First-principles data

MgCu4P2 in P42/mnm, -2.4% biaxial strain in the (001) plane by LDA → electronic density of states near the Fermi level (within about 0.4 eV) 0.154 states/eV per atom
Ga<sub>9</sub>Mo<sub>2</sub>Ti in Fmmm by r2SCAN → electronic density of states near the Fermi level (within about 0.4 eV) 0.371 states/eV per atom
Ca<sub>4</sub>GaInIr<sub>2</sub>N<sub>2</sub> in I4/mmm by rMS-RPBEl → electronic density of states near the Fermi level (within about 0.4 eV) 0.463 states/eV per atom
C<sub>2</sub>MoSiTi<sub>2</sub> in P-6m2 by MS-B86bl → electronic density of states near the Fermi level (within about 0.4 eV) 0.422 states/eV per atom
Hf<sub>4</sub>Mg<sub>3</sub>N<sub>3</sub>Zr<sub>2</sub> in P-1 by HSE06 → electronic density of states near the Fermi level (within about 0.4 eV) 0.398 states/eV per atom
MnRu2Sn in R-3m by PBEsol → electronic density of states near the Fermi level (within about 0.4 eV) 0.643 states/eV per atom, maximum phonon frequency at Γ (simulation cell) 232.7 1/cm, maximum atom-resolved spin moment 3.227 μ_B; vs experiment: MnRu2Sn (Fm-3m): ordered moment 3.4 μB (for Mn, 15 K, neutron powder diffraction)
RhSi2 in Fm-3m by r2SCAN+rVV10 → electronic density of states near the Fermi level (within about 0.4 eV) 0.299 states/eV per atom
MoS<sub>8</sub>TiW<sub>2</sub> in Pmm2 by MS-B86bl → electronic density of states near the Fermi level (within about 0.4 eV) 0.265 states/eV per atom